Calculated properties

Q: What does r2SCAN give for BaSc2Se4O12 in P-1?
A: The lattice parameter a is 5.375 Å, the b-axis lattice constant is 7.078 Å and the lattice constant c is 7.976 Å.

Q: What does r2SCAN give for monoclinic Ge47Se in C2, no. 5?
A: The lattice parameter a is 14.29 Å, the b-axis lattice constant is 16.87 Å and the lattice constant c is 11.05 Å.

Q: What does r2SCAN give for hexagonal Sc5Ir3 in P63/mcm, no. 193?
A: The lattice parameter a is 7.876 Å and the lattice constant c is 5.680 Å.

Q: What does r2SCAN give for rhombohedral B6C in R-3m, no. 166?
A: The lattice parameter a is 5.542 Å and the lattice constant c is 12.21 Å.

Task: estimate the r2SCAN result for Ca replacing Mg (CaMg) in tetragonal MgLa2Cu4Si3 in P-4m2, no. 115 (1 of 4 replaced).
Answer: lattice parameter a 4.207 Å, lattice constant c 10.20 Å, average distance from the impurity site to the 4 nearest atoms 2.673 Å and relative variation of the volume per atom 1.446 %

Task: estimate the r2SCAN result for tetragonal Au5Cu4Al in P4/mmm, no. 123.
Answer: lattice parameter a 3.214 Å and lattice constant c 14.32 Å

Task: estimate the r2SCAN result for rhombohedral BaRh2Zn in R3m, no. 160.
Answer: lattice parameter a 4.403 Å, lattice constant c 16.60 Å, density 7.299 g/cm3, mean nearest-neighbour distance 2.675 Å and min. internuclear distance 2.550 Å

Task: estimate the r2SCAN result for Hf replacing Ti (HfTi) (10-fold site) in monoclinic Ti3Bi in C2/c, no. 15 (1 of 24 replaced).
Answer: lattice parameter a 12.01 Å, b-axis lattice constant 10.76 Å, lattice constant c 5.338 Å, average distance from the impurity site to the 10 nearest atoms 2.784 Å and relative variation of the volume per atom 0.714 %

Q: What does r2SCAN give for Ir replacing Al (IrAl) in purple plague (AuAl2) in Fm-3m, no. 225 (1 of 16 replaced)?
A: The lattice parameter a is 6.008 Å, the average distance from the impurity site to the 4 nearest atoms is 2.678 Å and the relative variation of the volume per atom is -0.185 %.

Q: What does r2SCAN give for Mo replacing Co (MoCo) in trigonal Co2AlSi2 in P-3m1, no. 164 (8.33% Mo-doped)?
A: The lattice parameter a is 3.928 Å, the lattice constant c is 4.641 Å, the average distance from the impurity site to the 11 nearest atoms is 2.577 Å and the relative variation of the volume per atom is 3.077 %.

Task: estimate the PBEsol result for a film with its surfaces parallel to the (001) planes of MoCo2 (thickness ≈ 8 Å, indexed as {0001} in the underlying hexagonal cell).
Answer: lattice parameter a 2.589 Å, b-axis lattice constant 13.21 Å, mean nearest-neighbour distance 2.438 Å and thickness between the outermost atoms 6.125 Å

Task: estimate the r2SCAN result for Mo replacing Fe (MoFe) in hexagonal Mn3Fe2Ge3 in P63/mcm, no. 193 (1 of 8 replaced).
Answer: lattice parameter a 7.215 Å, lattice constant c 4.944 Å, average distance from the impurity site to the 8 nearest atoms 2.575 Å and relative variation of the volume per atom 1.748 %

Q: What does r2SCAN give for Ru replacing vanadium (Ru_V) in C15 TaV2 in Fd-3m, no. 227 (1 of 16 replaced)?
A: The lattice parameter a is 7.104 Å, the average distance from the impurity site to the 6 nearest atoms is 2.507 Å and the relative variation of the volume per atom is 0.104 %.

Q: What does HSE06 give for tetragonal BaSr3Sb2O in I4mm, no. 107?
A: The lattice parameter a is 5.010 Å, the lattice constant c is 17.85 Å, the density is 4.891 g/cm3, the mean nearest-neighbour distance is 2.914 Å and the average Sr nearest-neighbor distance is 2.532 Å.

Q: What does r2SCAN give for Sb replacing In (SbIn) in α-CuInSe2 (10% Sb-doped)?
A: The lattice parameter a is 5.820 Å, the lattice constant c is 11.72 Å, the average distance from the impurity site to the 4 nearest atoms is 2.779 Å and the relative variation of the volume per atom is 1.005 %.

Task: estimate the r2SCAN result for monoclinic FeIr4Rh3 in C2/m, no. 12.
Answer: lattice parameter a 18.11 Å, b-axis lattice constant 2.705 Å, lattice constant c 4.680 Å, density 16.97 g/cm3, mean nearest-neighbour distance 2.666 Å and lattice parameter β (conventional cell) 104.7 degrees

Task: estimate the r2SCAN result for Pt10GeSi4 in C2/m.
Answer: lattice parameter a 20.65 Å, b-axis lattice constant 5.591 Å, lattice constant c 4.104 Å, density 15.08 g/cm3, mean nearest-neighbour distance 2.457 Å and lattice parameter β (conventional cell) 97.14 degrees

Task: estimate the r2SCAN result for Cu substituting for Pd in IrRh6Pd in P4/mmm (1 in 4).
Answer: lattice parameter a 3.807 Å, lattice constant c 7.632 Å, average distance from the impurity site to the 12 nearest atoms 2.692 Å and relative variation of the volume per atom -0.606 %

Q: What does r2SCAN+rVV10 give for S replacing Se (SSe) (site 3 of 3) in trigonal NbMoSe3Te in P-3m1, no. 164 (1 of 18 replaced)?
A: The lattice parameter a is 3.431 Å, the lattice constant c is 26.59 Å, the average distance from the impurity site to the 3 nearest atoms is 2.436 Å and the relative variation of the volume per atom is -0.498 %.

Q: What does r2SCAN give for monoclinic Cd8S3Se3Te2 in Pm, no. 6?
A: The lattice parameter a is 6.108 Å, the b-axis lattice constant is 8.703 Å and the lattice constant c is 8.706 Å.

Task: estimate the r2SCAN result for trigonal Nb6C5N in P-31m, no. 162.
Answer: lattice parameter a 5.356 Å and lattice constant c 5.366 Å

Task: estimate the r2SCAN+rVV10 result for Cu replacing Ta (CuTa) (site 1 of 2) in 6R-TaS2 (1 of 8 replaced).
Answer: lattice parameter a 3.374 Å, lattice constant c 35.68 Å, average distance from the impurity site to the 6 nearest atoms 2.437 Å and relative variation of the volume per atom 0.975 %

Q: What does r2SCAN give for monoclinic Y15LuAs2P6Te8 in Cm, no. 8?
A: The lattice parameter a is 14.32 Å, the b-axis lattice constant is 8.271 Å and the lattice constant c is 14.89 Å.

Task: estimate the r2SCAN result for Zn replacing Al (ZnAl) (next to 3 Ni) in hexagonal CoNiAl6 in P-6m2, no. 187 (16.7% Zn-doped).
Answer: lattice parameter a 4.131 Å, lattice constant c 7.464 Å, average distance from the impurity site to the 3 nearest atoms 2.385 Å and relative variation of the volume per atom -0.660 %

Q: What does r2SCAN give for hexagonal CaSb in P63/mmc, no. 194?
A: The lattice parameter a is 4.791 Å, the lattice constant c is 6.565 Å, the density is 4.119 g/cm3, the mean nearest-neighbour distance is 3.216 Å and the min. internuclear distance is 3.216 Å.

Q: What does r2SCAN give for rhombohedral Mg2Rh3Ge2 in R-3m, no. 166?
A: The lattice parameter a is 4.261 Å and the lattice constant c is 20.96 Å.

Q: What does r2SCAN give for hexagonal ScAuAl in P-62c, no. 190?
A: The lattice parameter a is 7.131 Å, the lattice constant c is 7.536 Å, the density is 8.072 g/cm3, the mean nearest-neighbour distance is 2.717 Å and the mean separation ⟨d⟩ between gold and its 9 closest neighbors is 2.780 Å.
When it is measured, a = 7.229, c = 7.242 Å (single crystal, 295 K, single-crystal X-ray diffraction).

Q: What does r2SCAN give for Al replacing Zn (AlZn) in monoclinic La6Ru2Zn in C2/m, no. 12 (1 of 4 replaced)?
A: The lattice parameter a is 10.48 Å, the b-axis lattice constant is 5.304 Å, the lattice constant c is 9.255 Å, the average distance from the impurity site to the 8 nearest atoms is 3.389 Å and the relative variation of the volume per atom is 0.331 %.

Q: What does HSE06 give for monoclinic K2TeSe3 in P21/c, no. 14?
A: The lattice parameter a is 10.59 Å, the b-axis lattice constant is 6.690 Å, the lattice constant c is 13.30 Å, the density is 3.217 g/cm3, the mean nearest-neighbour distance is 2.781 Å and the lattice parameter β (conventional cell) is 104.0 degrees.

Task: estimate the r2SCAN result for rock-salt GaP in Fm-3m.
Answer: lattice parameter a 5.115 Å, density 4.997 g/cm3, mean nearest-neighbour distance 2.558 Å and mean separation ⟨d⟩ between gallium and its 6 closest neighbors 2.558 Å
In experiments on GaP (F-43m), the density is 4.13 g/cm³ (theoretical density).

Task: estimate the r2SCAN result for Ir replacing Sr (IrSr) in tetragonal SrCu2O2 in I41/amd, no. 141 (25% Ir-doped).
Answer: lattice parameter a 5.916 Å, lattice constant c 8.654 Å, average distance from the impurity site to the 6 nearest atoms 2.878 Å and relative variation of the volume per atom 3.584 %

Task: estimate the r2SCAN result for Ta substituting for Zr in Zr2MnIr2NiAl2 in P-4m2 (1 in 8).
Answer: lattice parameter a 4.372 Å, lattice constant c 6.229 Å, average distance from the impurity site to the 8 nearest atoms 2.619 Å and relative variation of the volume per atom -0.690 %